First-principles data

Compound	Space group	Case	Theory	Remark	Computed band gap [eV]	observed
wurtzite BeO	P6₃mc	strained +1.8% in shear between [0001] and [11̄00]	r2SCAN-L	-	8.0	unstrained BeO (wurtzite, P63mc): band gap = 10.5 eV (approximate value)
ordered CdS₀.₂₅Se₀.₂₅Te₀.₅	P4̄2m	-	DFT-LDA	-	0.2	-
YCo4Ga	F-43m	-	SCAN	-	0.0	-
ordered CdPbS₀.₅Te₁.₅	P3m1	using the Cd₂Hg₂STe₃ cell parameters	AM05	-	0.7	-
Si₃C	P4̄m2	+1.6% (001) biaxial strain, out-of-plane dimension fixed	r2SCAN meta-GGA	-	0.0	-
HfTa₂W₃C₆	P4mm	using the HfTa₂Nb₃C₆ cell parameters	HSE03+SOC	-	0.0	-
PtCuAsS₂	Cmc2₁	-	TASK	-	0.0	-
ZrNb2N	P4/nmm	-	HSE12s	-	0.0	-
zinc-blende GaSb	F-43m	-	DFT-LDA	doubtful: the gap is so narrow that the bands may be crossed or inverted	0.1	band gap = 0.73 eV (zinc blende, 300 K, direct)
Sc₃RuGa₃Ge₂	P6̄2m	-	HSE06 hybrid DFT	-	0.0	-
CsK3Zn2Se4	Cm	-	r2SCAN meta-GGA	-	2.7	-
ordered Ga₀.₂₅Al₀.₇₅P₀.₇₅Sb₀.₂₅	P3m1	-	r2SCAN meta-GGA	-	0.2	-
ordered LiBeP₀.₅Sb₀.₅	P4mm	using the Li₂Be₂PAs cell parameters	AK13	-	1.1	-
ordered RbSnP₀.₅Sb₀.₅	P3m1	-	HSE12	-	0.8	-
ordered Ga₀.₅Al₀.₅N	R3̄m	+2.4% strain along the [112̄0] axis, no transverse cell relaxation	TASK	-	3.6	-
Pt4NiAu	P4/mmm	-	LDA (VWN)	-	0.0	-
NaSnAs	P63mc	-	HSE06+D3(BJ)	-	0.6	band gap = 0.65 eV (powder, diffuse reflectance)
Al2S3	I41md	on the lattice of Ga2S3	SCAN+rVV10	-	3.7	unstrained Al2S3 (α, P61): band gap = 4.1 eV (300 K)
cristobalite-type AlPO₄	I4̄	+2.25% strain along the [100] axis, no transverse cell relaxation	GAM	-	5.4	unstrained AlPO4 (phase not stated): optical gap = 8.1 eV
Ti₄Mo	C2/m	-	DFT (PBEsol)	-	0.0	-
Ni₅Sn	C2/m	-	HSE06 hybrid DFT	-	0.0	-
LaGaSe₂	P2₁	+1% (001) biaxial strain	HSE06 hybrid DFT	-	1.1	-
Sr₂AgCd	Amm2	using the Sr₂AgZn cell parameters	DFT (PBEsol)	-	0.0	-
WMo₅	Cmmm	-	DFT-LDA	-	0.0	-
Ge6SiC	R3m	-	optB86b-vdW	-	0.0	-
Mg2SnGeSe6	R3	-	HSE06 hybrid DFT	-	0.7	-
ordered Cd₀.₇₅Zn₀.₂₅S₀.₂₅Te₀.₇₅	P3m1	-	HSE06 hybrid DFT	-	1.2	-
HgBe7S5Se3	P3m1	-	r2SCAN0+SOC	-	3.1	-
AlN	-	+0.5% axial strain in the [0001] direction	DFT-LDA	-	4.6	unstrained AlN (wurtzite, P63mc): band gap = 6.28 eV (300 K)
ZrN	P6₃/mmc	-	HSE06 hybrid DFT	-	0.0	ZrN (phase not stated): band gap = 0 eV (metallic, no gap)
ordered NbS₀.₅Se₁.₅	P3m1	-	HISS	-	0.0	-
full-Heusler TaFe₂Al	-	+1.6% (110) biaxial strain	HSE06 hybrid DFT	-	1.6	-